Within GGA-PBEsol, the (110) surface of FeCoNiAl (P4mm) (4.1 Å film) is found to have a D(E) averaged from about 0.2 eV below to about 0.2 eV above EF of 0.664 states/eV per atom, a spin polarization near the Fermi level of -23.77 % and a maximum site-projected spin moment of 2.760 Bohr magnetons.
Within GGA-PBEsol, the (001) orthorhombic HfO2 surface (Pbca) (10.2 Å film) is found to have a valence band maximum below the vacuum level of 7.27 eV.
monoclinic GeBiSbTe4 (Pm) was studied in rev-vdW-DF2 (remark: doubtful: the gap is so narrow that the bands may be inverted), where its electron effective mass m* equals 0.14 m_e.
the (0001) 2H-Si surface (19.1 Å film, hydrogen-capped) was studied in GGA-PBEsol, where its EA equals 3.94 eV.
Experimentally, ZnWO4 (P2/c) has a volume of 11.03 Å³/atom (diffraction). Within GGA-PBEsol, monoclinic ZnWO4 (P2/c) is found to have an atomic volume of 11.0 Å3/atom.
Measurements on YAlO3 (Pnma) find a bulk modulus of 192 GPa. Within SevenNet-l3i5 (machine-learned potential), rhombohedral YAlO3 (R32) is found to have a B0 of 163 GPa.
Within LDA, trigonal ordered W0.5Mo0.5S1.75Se0.25 (P3m1) (remark: doubtful: it includes the strain energy of another functional's geometry) is found to have a ΔEf of -1.00 eV per atom.
Experimentally, SiO2 (amorphous) has an electron affinity of 0.9 eV (298 K). Within GGA-PBEsol, the (001) rutile-type SiO2 surface (4.0 Å film) is found to have an EA of 4.89 eV.
Within PBE+SOC, the (100) tetragonal ordered Sn0.5Si0.5 surface (I-4m2) (16.1 Å film) is found to have a D(E) averaged from about 0.2 eV below to about 0.2 eV above EF of 0.420 states/eV per atom.
the (001) orthorhombic InS surface (3.9 Å film) was studied in HSE06@PBE, where its valence band maximum below the vacuum level equals 5.92 eV.
A neutral P-on-Ga antisite in GaAlP2 (Pmn21) (under +1.5% of biaxial strain in the (001) plane, 32-atom cell, from the pure elements) was studied in GGA-PBEsol, where its E_form equals 2.62 eV.
The (001) surface of SrPtIn2 (Cmcm) (11.8 Å film) was studied in WC, where its work function equals 3.72 eV.
trigonal CuZnO2 (P3m1) was studied in rSCAN (remark: doubtful: it includes the strain energy of another functional's geometry), where its ΔEf equals -1.07 eV per atom.
Within PBE+D3(BJ), a two-dimensional (2D) nanosheet of rhombohedral ordered TiNCl0.5Br0.5 (R3m) (3 layers) (remark: doubtful) is found to have a work function of 5.17 eV.
A thin film exposing the (001) face of TaAl12 (about 8 Å thick, with Ag for the outermost Al) was studied in PW91, where its work function equals 4.48 eV.
V_O^{0} (site 2 of 2) in rhombohedral ScGaAl2O6 (R3) (40-atom cell, from the pure elements) was studied in rSCAN (remark: doubtful: it includes the strain energy of another functional's geometry), where its E_form equals 6.25 eV.
Experiment gives bulk Ge2SSe (alloy, Pnma) a band gap of 1.38 eV (polarised absorption and photoreflectance). A sheet of Ge2SSe (Pmc21) (2 layers) was studied in HSE06@PBE, where its computed electronic band gap equals 1.71 eV.
In experiments on NbPO5 (P4/n), the volume is 11.97 Å³/atom (diffraction). NbPO5 (P4/nmm) was studied in GGA-PBE, where its atomic volume equals 12.6 Å3/atom.
A neutral Al vacancy in Nb2AlC MAX phase (P63/mmc) (32-atom cell) was studied in GGA-PBE, where its D(E) averaged from about 0.4 eV below to about 0.4 eV above EF equals 0.456 states/eV per atom.
Within rev-vdW-DF2, a neutral Mo-on-S antisite (next to 3 Mo) in ZrMoS4 (P-6m2) (24-atom cell) (remark: doubtful: the average over energy may be far from the value at the Fermi level itself, and can even change the other way) is found to have a D(E) averaged from about 0.4 eV below to about 0.4 eV above EF of 0.498 states/eV per atom.
Within LDA, a thin film exposing the (100) face of ThPd2Si2 (about 10 Å thick, with Mn for the outermost Pd) is found to have a total magnetic moment per atom of 0.42 μB per atom.
Experiment gives undoped ZrSiO4 (body-centred tetragonal, I41/amd) a band gap of 6.5 eV (approximate experimental value). V_Si^{0} in orthorhombic ZrSiO4 (Imm2) (36-atom cell) was studied in RPBE, where its computed largest gap near EF equals 2.634 eV and its computed E_LUMO − E_HOMO equals 2.634 eV.
the (10-10) trigonal RuCu2Al6 surface (P-3m1) (14.1 Å film) was studied in GGA-PBE, where its mean nearest-neighbor separation equals 2.481 angstrom, its height difference between the highest and lowest nuclei in the film equals 12.84 angstrom and its min. internuclear distance equals 2.426 angstrom.
rhombohedral ordered Mg0.4Zn0.6S0.6Se0.4 (R3m) was studied in SevenNet-0 (machine-learned potential) (remark: without LO-TO splitting), where its highest-frequency Γ mode without LO–TO splitting equals 311 cm⁻¹.
Within GGA-PBE, V_C^{0} (site 4 of 4) in monoclinic ordered HfTa0.5Nb0.5C2 (C2/m) (32-atom cell) (remark: doubtful: it relaxed to a cell whose proportions differ from the given one's by over 8%) is found to have a D(E) averaged from about 0.4 eV below to about 0.4 eV above EF of 0.298 states/eV per atom.
the (001) Pt surface (9.9 Å film) was studied in GGA-PBE, where its D(E) averaged from about 0.2 eV below to about 0.2 eV above EF equals 1.858 states/eV per atom.
Measurements on Mo0.25W0.75S2 (alloy, P63/mmc) find a band gap of 2.27 eV (1 layer, 300 K, scanning tunnelling spectroscopy). W3MoS8 (P-6m2) was studied in GGA-PBE, where its computed largest gap near EF equals 0.818 eV and its computed E_LUMO − E_HOMO equals 0.818 eV.
A two-dimensional (2D) nanosheet of monoclinic ordered InSe0.5S0.5 (Cm) (2 layers) was studied in r2SCAN+D3(BJ)-ATM (remark: doubtful), where its valence band maximum below the vacuum level equals 6.16 eV.
Within GGA-PBE, a two-dimensional (2D) nanosheet of ordered In0.75Ga0.25S (remark: doubtful: it includes the strain energy of another functional's geometry) is found to have a mixing energy relative to isostructural GaS and InS sheets of 16.33 meV atom⁻¹.
H_i^{0} in hexagonal La2O2S (30-atom cell, from the pure elements) was studied in MACE-MPA-0+D3(BJ) (machine-learned potential), where its E_form equals 0.11 eV.
Within r2SCAN+rVV10, a neutral Te vacancy (next to 2 Ti and 1 Zr) in ZrTi2SnTe8 (P2/m) (24-atom cell) is found to have a D(E) averaged from about 0.4 eV below to about 0.4 eV above EF of 0.367 states/eV per atom.
Within r2SCAN+SOC, the (010) orthorhombic IrPtGeSi surface (Pmc2_1) (6.1 Å film) is found to have a work function of 4.88 eV.